First-principles data

Task: estimate the PBE+D3(BJ) result for ordered MoS<sub>0.5</sub>Se<sub>1.5</sub> (space group P3m1) (+1.5% biaxial strain parallel to (0001), zero out-of-plane strain) (remark: doubtful).
Answer: mean clamped-ion dielectric constant 14.12 and long-wavelength index of refraction (isotropic average) 3.758

Task: estimate the GGA-PBE result for gallium phosphide (space group R-3m) (biaxially strained by -1.6% in the (10-10) plane) (remark: doubtful).
Answer: mean clamped-ion dielectric constant 12.36 and long-wavelength index of refraction (isotropic average) 3.516
Experimentally, unstrained GaP (F-43m) has an electronic permittivity of 9.11 and a refractive index of 3.31 (visible).

Task: estimate the GGA-PBEsol result for magnesium arsenide (space group Pn-3m) (remark: doubtful).
Answer: mean clamped-ion dielectric constant 10.14 and long-wavelength index of refraction (isotropic average) 3.184

Q: What does GGA-PBEsol give for YTlBr<sub>4</sub> (space group Cmmm) (+2.25% strain along the [001] axis, no transverse cell relaxation)?
A: The mean clamped-ion dielectric constant is 3.777.

Q: What does GGA-PBEsol give for ScInGaN3 (space group Imm2) (+2.4% biaxial strain in the (001) plane, other dimensions held) (remark: doubtful)?
A: The mean clamped-ion dielectric constant is 7.239 and the long-wavelength index of refraction (isotropic average) is 2.691.

Task: estimate the GGA-PBE result for wurtzite AlSb (space group P63mc) (-2% biaxial strain in the (10-10) plane) (remark: doubtful).
Answer: mean clamped-ion dielectric constant 11.58
As measured, unstrained AlSb (cubic, F-43m) has an electronic permittivity of 9.88.

Task: estimate the GGA-PBE result for CaSnF<sub>6</sub> (space group R-3).
Answer: mean clamped-ion dielectric constant 1.934, long-wavelength index of refraction (isotropic average) 1.391 and birefringence n<sub>∥</sub> − n<sub>⊥</sub> relative to the optic axis 0.003

Task: estimate the r2SCAN+D3(BJ) result for Al2 Lu1 O6 Y1 (space group Imm2, #44).
Answer: mean clamped-ion dielectric constant 3.915 and long-wavelength index of refraction (isotropic average) 1.979

Task: estimate the GGA-PBEsol result for MgCd2Se3 (space group Cmc21) (on the lattice of MgCd2S3).
Answer: mean clamped-ion dielectric constant 6.252 and long-wavelength index of refraction (isotropic average) 2.501

Q: What does PBE+D4 give for zinc-blende CdS (space group F-43m) (+3% biaxial strain in the (001) plane, other dimensions held) (remark: doubtful)?
A: The mean clamped-ion dielectric constant is 6.447 and the long-wavelength index of refraction (isotropic average) is 2.539.
When unstrained CdS (hawleyite, F-43m) is measured, the refractive index is 2.5 (at 589 nm). When unstrained CdS (zincblende, F-43m) is measured, the electronic permittivity is 5.27.

Q: What does PBE+D4 give for silver iodide (space group F-43m)?
A: The mean clamped-ion dielectric constant is 5.084, the long-wavelength index of refraction (isotropic average) is 2.255 and the birefringence n<sub>∥</sub> − n<sub>⊥</sub> relative to the optic axis is 0.000.
Experiment gives it an electronic permittivity of 4.9 (zincblende) and a refractive index of 2.22 (sphalerite, at 589 nm). Experiment gives AgI (iodyrite, P63mc) a size of the birefringence of 0.01 (single crystal, at 589 nm).

Task: estimate the GGA-PBEsol result for cesium calcium bromide (space group P6<sub>3</sub>/mmc).
Answer: mean clamped-ion dielectric constant 3.055, long-wavelength index of refraction (isotropic average) 1.748 and birefringence n<sub>∥</sub> − n<sub>⊥</sub> relative to the optic axis 0.015

Q: What does r2SCAN+D3(BJ)-ATM give for titanium dioxide (space group P3<sub>1</sub>21) (constrained to the GeO<sub>2</sub> lattice)?
A: The mean clamped-ion dielectric constant is 4.271, the long-wavelength index of refraction (isotropic average) is 2.067 and the birefringence n<sub>∥</sub> − n<sub>⊥</sub> relative to the optic axis is 0.092.
Measurements on unstrained TiO2 (phase not stated) find a refractive index of 2.49 (at 760 nm). Measurements on unstrained TiO2 (rutile, P42/mnm) find an electronic permittivity of 7.37 (weighted mean over directions) and a size of the birefringence of 0.287 (visible).

Task: estimate the GGA-PBEsol result for tantalum pentoxide (space group Cmmm) (biaxially strained by +1% in the (001) plane).
Answer: mean clamped-ion dielectric constant 5.520 and long-wavelength index of refraction (isotropic average) 2.349
Experiment gives unstrained Ta2O5 (phase not stated) an electronic permittivity of 4.84 (refractive index squared) and a refractive index of 2.24 (single crystal, at 514.5 nm).

Q: What does GGA-PBE give for lead titanate (space group R32) (remark: doubtful)?
A: The mean clamped-ion dielectric constant is 8.161 and the long-wavelength index of refraction (isotropic average) is 2.857.
As measured, PbTiO3 (P4mm) has an electronic permittivity of 7 (300 K) and a refractive index of 2.668 (ceramic, at 633 nm, 300 K, ellipsometry).

Task: estimate the GGA-PBEsol result for zinc oxide (remark: doubtful).
Answer: mean clamped-ion dielectric constant 5.634 and long-wavelength index of refraction (isotropic average) 2.374
Experiment gives ZnO (P63mc) an electronic permittivity of 3.7 and a refractive index of 2.029 (wurtzite, one of two listed values).

Q: What does GGA-PBEsol give for CuAu-ordered Ga<sub>0.5</sub>In<sub>0.5</sub>P (+2.4% biaxial strain parallel to (001), zero out-of-plane strain) (remark: doubtful)?
A: The mean clamped-ion dielectric constant is 12.40.

Q: What does GGA-PBE give for ScBN<sub>2</sub> (space group P3m1)?
A: The mean clamped-ion dielectric constant is 7.620, the long-wavelength index of refraction (isotropic average) is 2.760 and the birefringence n<sub>∥</sub> − n<sub>⊥</sub> relative to the optic axis is -0.170.

Q: What does GGA-PBE give for VCoSi (space group F-43m) (remark: doubtful)?
A: The mean clamped-ion dielectric constant is 28.26.

Q: What does GGA-PBEsol give for alpha-calcium fluoride?
A: The mean clamped-ion dielectric constant is 2.308, the long-wavelength index of refraction (isotropic average) is 1.519 and the birefringence n<sub>∥</sub> − n<sub>⊥</sub> relative to the optic axis is 0.000.
Measurements on CaF2 (Fm-3m) find an electronic permittivity of 2.06 and a refractive index of 1.434 (at 589 nm). Measurements on CaF2 (Fm-3m) find a size of the birefringence of 0.0025 (evaporated film, from columnar microstructure, optic axis normal to film).

Task: estimate the GGA-PBEsol result for lithium orthoantimonate (space group I4/mmm) (biaxially strained by +2.4% in the (001) plane).
Answer: mean clamped-ion dielectric constant 4.290, long-wavelength index of refraction (isotropic average) 2.071, birefringence n<sub>∥</sub> − n<sub>⊥</sub> relative to the optic axis -0.080 and wavenumber of the lowest-lying optical phonon at the Brillouin zone centre (negative if imaginary) -39.37 cm^-1

Task: estimate the r2SCAN+D4 result for orthorhombic perovskite sodium magnesium fluoride.
Answer: mean clamped-ion dielectric constant 1.902 and long-wavelength index of refraction (isotropic average) 1.379
As measured, NaMgF3 (Pnma) has a refractive index of 1.364 (neighborite, at 589 nm, mean index).

Q: What does PBE+D3(BJ) give for cubic gallium nitride (biaxially strained by -0.75% in the (001) plane)?
A: The mean clamped-ion dielectric constant is 6.054 and the long-wavelength index of refraction (isotropic average) is 2.461.
Experiment gives unstrained GaN (zinc blende, F-43m) an electronic permittivity of 5.35 (single crystal, 300 K). Experiment gives unstrained GaN (zincblende, F-43m) a refractive index of 2.5 (at 413 nm).

Task: estimate the PBE+D3(BJ) result for GaB<sub>3</sub>N<sub>2</sub>P<sub>2</sub> (space group Imm2).
Answer: mean clamped-ion dielectric constant 7.598 and long-wavelength index of refraction (isotropic average) 2.756

Q: What does PBE+D3(BJ) give for ordered BeSe<sub>0.75</sub>S<sub>0.25</sub> (space group P-43m) (biaxially strained by -3% in the (111) plane)?
A: The mean clamped-ion dielectric constant is 5.918.

Task: estimate the DFT-LDA result for Mg2SSe (space group P-4m2) (+1% biaxial strain in the (001) plane).
Answer: mean clamped-ion dielectric constant 4.473, long-wavelength index of refraction (isotropic average) 2.115 and birefringence n<sub>∥</sub> − n<sub>⊥</sub> relative to the optic axis 0.000

Task: estimate the GGA-PBEsol result for rock-salt NaBr (space group Fm-3m).
Answer: mean clamped-ion dielectric constant 2.937, long-wavelength index of refraction (isotropic average) 1.714 and birefringence n<sub>∥</sub> − n<sub>⊥</sub> relative to the optic axis 0.000
In experiments on it, the electronic permittivity is 2.59 and the refractive index is 1.641 (NaCl type, at 589 nm, 291 K).

Task: estimate the DFT-LDA result for AlBNAs (space group P-6m2) (remark: doubtful).
Answer: mean clamped-ion dielectric constant 11.91 and long-wavelength index of refraction (isotropic average) 3.451

Q: What does GGA-PBEsol give for KBeSb (space group P63mc) (remark: doubtful)?
A: The mean clamped-ion dielectric constant is 7.817 and the long-wavelength index of refraction (isotropic average) is 2.796.

Task: estimate the GGA-PBE result for lanthanum copper oxyselenide (space group P4/nmm) (constrained to the LaCuOTe lattice) (remark: doubtful).
Answer: mean clamped-ion dielectric constant 8.450 and long-wavelength index of refraction (isotropic average) 2.907

Q: What does DFT-LDA give for ordered Ga<sub>0.5</sub>Al<sub>0.5</sub>N (space group P3m1)?
A: The mean clamped-ion dielectric constant is 5.161, the long-wavelength index of refraction (isotropic average) is 2.272 and the birefringence n<sub>∥</sub> − n<sub>⊥</sub> relative to the optic axis is 0.037.
When Ga0.5Al0.5N (alloy, P63mc) is measured, the electronic permittivity is 4.4 (film, in the basal plane, infrared ellipsometry).

Task: estimate the GGA-PBEsol result for CaZn<sub>2</sub>P<sub>2</sub> (space group P-3m1) (+2% biaxial strain parallel to (0001), zero out-of-plane strain) (remark: doubtful).
Answer: mean clamped-ion dielectric constant 11.46 and long-wavelength index of refraction (isotropic average) 3.385